{"formula": "intermetallic Fe2CoNi", "sg": "#123", "case": "(110) surface plane, 8.1 Å thick film", "xc": "DFT-PBEsol", "remark": "doubtful: the cells may differ in a second way, such as a distortion that only some of them made, so their differences needn't come from the stated change", "mean distance to the closest neighbouring atom [Å]": 2.373, "film thickness (nucleus to nucleus) [Å]": 6.309, "smallest interatomic separation [Å]": 2.352}
{"formula": "ScHf2C3", "sg": "P-3m1", "case": "(10-10) surface, 11.3 Å film", "xc": "DFT-PBEsol", "E_surf [J m⁻²]": 3.9}
{"formula": "intermetallic VW3", "sg": "#65", "case": "(010) surface plane, 11.1 Å thick film", "xc": "DFT-r2SCAN", "E_surf [J m⁻²]": 3.4}
{"formula": "ordered W0.75Mo0.25Ge0.75Si1.25", "sg": "#8", "case": "substitutional zinc on the germanium site (Zn_Ge) (next to 1 Ge, 4 Si and 5 W), 11.1% Zn-doped", "xc": "DFT-PBE", "electronic density of states near the Fermi level (within about 0.4 eV) [states/eV per atom]": 0.230}
{"formula": "Cu (copper)", "case": "(110) film, thickness ~9 Å, Pd replacing the outermost Cu atoms", "xc": "DFT (LDA)", "theoretical VBM–CBM gap [eV]": 0.0}
{"formula": "FeNiSi2", "sg": "Pmn21", "case": "(010) surface, 15.9 Å film", "xc": "DFT-PBEsol", "remark": "doubtful", "mean distance to the closest neighbouring atom [Å]": 2.271, "film thickness (nucleus to nucleus) [Å]": 15.11, "smallest interatomic separation [Å]": 2.251}
{"formula": "MgCdTe2", "sg": "R3m", "xc": "DFT-PBE", "a-axis length [Å]": 4.646, "c [Å]": 22.68}
{"formula": "GeSSe", "sg": "P2/m", "xc": "DFT (LDA)", "remark": "doubtful", "electronic density of states near the Fermi level (within about 0.2 eV) [states/eV per atom]": 0.148}
{"formula": "intermetallic Ni7Au", "sg": "#225", "case": "substitutional cobalt on the gold site (Co_Au), 1 out of 4", "xc": "DFT-PBEsol", "a-axis length [Å]": 7.072, "average distance from the dopant site to its 12 nearest neighbors [Å]": 2.431, "relative change in mean atomic volume [%]": -2.027}
{"formula": "ordered In0.5Ga0.5S0.5Se0.5", "sg": "#8", "xc": "PET-OMAD-S+D3(BJ) (machine-learned potential)", "Hill-averaged shear modulus GH [GPa]": 21.16, "polycrystalline Young's modulus (Hill) [GPa]": 53.61}
{"formula": "Ru2Rh", "sg": "C2/m", "case": "(001) surface, 12.3 Å film", "xc": "DFT-PBEsol", "electronic density of states near the Fermi level (within about 0.2 eV) [states/eV per atom]": 1.147}
{"formula": "AlN (aluminium nitride)", "case": "(10-10) surface plane, 5.4 Å thick film", "xc": "DFT-PBEsol", "theoretical minimum direct energy gap [eV]": 2.622, "lab value": "bulk AlN (2H, P63mc): band gap 6.2 eV (300 K)"}
{"formula": "In2Ga2SSe3", "sg": "P3m1", "case": "Si substituting for Ga (next to 1 In and 3 Se), under +1% of biaxial strain in the (0001) plane (on the ordered crystal's own axes), 1 in 8", "xc": "DFT (LDA)", "remark": "doubtful: it includes the strain energy of another functional's geometry", "substitutional energy [eV]": 1.5}
{"formula": "GaBi (gallium bismide)", "case": "(110) film, thickness ~9 Å, P replacing the outermost Bi atoms", "xc": "DFT-PBEsol", "mean distance to the closest neighbouring atom [Å]": 2.484, "out-of-plane distance between the outermost atoms [Å]": 6.236, "minimum distance d_min from a substitution site to any atom in the rest of the slab [Å]": 2.342}
{"formula": "Si2N2O (disilicon dinitride oxide)", "sg": "#36", "case": "(110) surface plane, 9.4 Å thick film", "xc": "PBE+D3", "ionisation energy [eV]": 6.7}
{"formula": "ordered Ge0.25Si0.75", "sg": "#44", "case": "(010) surface plane, H-capped slab of thickness 6.4 Å", "xc": "DFT-PBEsol", "E_surf with the bulk solid and H2 molecules as reference states [J m⁻²]": 0.212}
{"formula": "AgGaO2 (silver gallate)", "sg": "#156", "xc": "MACE-MPA-0 (machine-learned potential)", "average volume per atom [A^3/atom]": 14, "lab value": "AgGaO2 (Pna21): volume 13.59 Å³/atom (293 K, diffraction)"}
{"formula": "3C-carborundum", "case": "(110) surface plane, H-capped slab of thickness 7.7 Å", "xc": "DFT-r2SCAN", "E_surf with the bulk solid and H2 molecules as reference states [J m⁻²]": -0.066}
{"formula": "NaI (sodium iodide)", "sg": "#225", "case": "substitutional tellurium on the iodine site (Te_I), 1 out of 16", "xc": "DFT-HSE06", "theoretical widest band gap in the vicinity of the Fermi level [eV]": 3.741, "theoretical energy gap between occupied and unoccupied states [eV]": 0.000, "M_tot per cell [Bohr magnetons]": 1, "highest spin moment of any atom [Bohr magnetons]": 0.438, "lab value": "undoped NaI (Fm-3m): band gap 5.9 eV (at an uncertain temperature)"}
{"formula": "β-nickel monoaluminide", "case": "(110) surface plane, 10.2 Å thick film", "xc": "DFT (LDA)", "electronic density of states near the Fermi level (within about 0.2 eV) [states/eV per atom]": 0.505}
{"formula": "intermetallic LiBaBi", "sg": "#189", "case": "substitutional cadmium on the lithium site (Cd_Li), 16.7% Cd-doped", "xc": "DFT-PBE", "a-axis length [Å]": 8.401, "c [Å]": 5.105, "average distance from the dopant site to its 12 nearest neighbors [Å]": 3.640, "relative change in mean atomic volume [%]": 0.787}
{"formula": "ordered In0.5Al0.5P0.75As0.25", "sg": "#8", "xc": "PW91", "reciprocal of the direction-averaged inverse hole effective mass [m0]": 0.197}
{"formula": "B3N2P", "sg": "#156", "xc": "DFT-PBE", "electronic density of states near the Fermi level (within about 0.4 eV) [states/eV per atom]": 0.029}
{"formula": "bulk Janus 3R-MoSSe", "case": "sheet, 1 monolayer", "xc": "PBE+D3(BJ)", "remark": "doubtful", "ionisation energy [eV]": 6.0}